At the rVV10 level, ReNiPdSe6 (P312) (remark: without LO-TO splitting) shows a highest phonon wavenumber at q = 0 (without LO–TO splitting) of 220 1/cm.

At the DFT-r2SCAN level, ScIrGa$_{2}$ intermetallic (Cmcm) (-1.5% uniaxial deformation along [010]) (remark: without LO-TO splitting) shows a highest phonon wavenumber at q = 0 (without LO–TO splitting) of 238 1/cm.

According to DFT-HSE06, calcium gold silicide (Ca$_{2}$Au$_{3}$Si) (R$\bar{3}$m) (remark: without LO-TO splitting) has a highest phonon wavenumber at q = 0 (without LO–TO splitting) of 221 1/cm.

According to PBEsol+D3(BJ), cesium strontium fluoride (Cs$_{2}$SrF$_{4}$) (I4/mmm) (+0.5% (001) biaxial strain) (remark: without LO-TO splitting) has a highest phonon wavenumber at q = 0 (without LO–TO splitting) of 425 1/cm.

According to DFT-HSE06, chalcopyrite ZnGeP2 (I-42d) (+1% biaxial strain in the (110) plane, other dimensions held) (remark: without LO-TO splitting) has a highest phonon wavenumber at q = 0 (without LO–TO splitting) of 392 1/cm. Experimentally, unstrained ZnGeP2 (I-42d) has a highest zone-centre phonon of 399 cm⁻¹ (optical phonon spectroscopy).

According to r²SCAN+D3(BJ), Nb$_{2}$TeSe$_{3}$ (P3m1) (remark: without LO-TO splitting) has a highest phonon wavenumber at q = 0 (without LO–TO splitting) of 293 1/cm.

According to PET-OMat-S (machine-learned potential), TaNb$_{2}$ intermetallic (Cmmm) (remark: without LO-TO splitting) has a highest phonon wavenumber at q = 0 (without LO–TO splitting) of 202 1/cm.

At the DFT-PBEsol level, In$_{4}$SbP$_{3}$ (Pm$\bar{3}$m) (using the In$_{4}$SbAs$_{3}$ cell parameters) (remark: without LO-TO splitting) shows a highest phonon wavenumber at q = 0 (without LO–TO splitting) of 181 1/cm.